DFT results

Within PW91, InCrO₃ (indium chromium oxide) in Pna2₁, #33 is found to have a magnetic moment per atom of 0.60 Bohr magnetons per atom.
ordered PbZr₀.₅Ti₀.₅O₃ in Amm2, #38 was studied in DFT-PBEsol, where its harmonic mean of the directional hole effective masses equals 0.519 m_0.
Within SCAN, strontium nickel tungstate in P4/mcc, #124 (remark: not the ground state) is found to have a magnetic moment per atom of 0.20 Bohr magnetons per atom.
Within DFT-PBEsol, TiHfCN in P4/mmm (-0.8% uniaxial strain along [001]) is found to have a mean transverse normal strain of 0.138 %.
Ti₂NbCN₂ in Amm2, #38 ((100) biaxial strain, ε = -0.5%) was studied in DFT (r2SCAN), where its average DOS within approximately ±0.4 eV of the Fermi level equals 0.364 states/eV per atom, its E_strain equals 1.322 meV atom⁻¹ and its mean biaxial stress (tension positive) equals -3.768 GPa.
Within rVV10, NbMo₃Se₂Te₆ in Imm2, #44 is found to have a volume of 25.6 Å3/atom.
KCuVO₃ (potassium copper vanadium oxide) in C2/c, #15 was studied in PBE+U, where its magnetic moment per atom equals 0.17 Bohr magnetons per atom.
Ta₂Nb₅N₇ (tantalum niobium nitride) in C2/m, #12 was studied in DFT-PBE (remark: doubtful: it includes the strain energy of another functional's geometry), where its formation enthalpy equals -0.97 eV/atom.
Within SevenNet-l3i5 (machine-learned potential), ScYO₃ (scandium yttrium oxide) in R32, #155 is found to have a volume of 13.4 Å3/atom.
Within WC, MnTe in P63/mmc (+1% biaxial strain in the (11-20) plane) is found to have a Fermi velocity averaged over the Fermi surface of 3.313 10⁵ m/s and a highest spin magnetic moment among all atomic sites of 3.799 μ_B. In experiments on MnTe (P63/mmc), the ordered moment is 4.62 μB (for Mn, at 2 K, by neutron diffraction, on a single crystal).
NbMoS3Se in P3m1 was studied in MACE-MPA-0 (machine-learned potential) (remark: doubtful: it includes the strain energy of another functional's geometry), where its formation enthalpy equals -0.86 eV/atom.
Within DFT-PBEsol, ordered In₀.₂₅Ga₀.₇₅P₀.₅As₀.₅ in Pmm2, #25 ((001) biaxial strain, ε = +0.5%) is found to have a CBM effective mass of 0.05 m_0.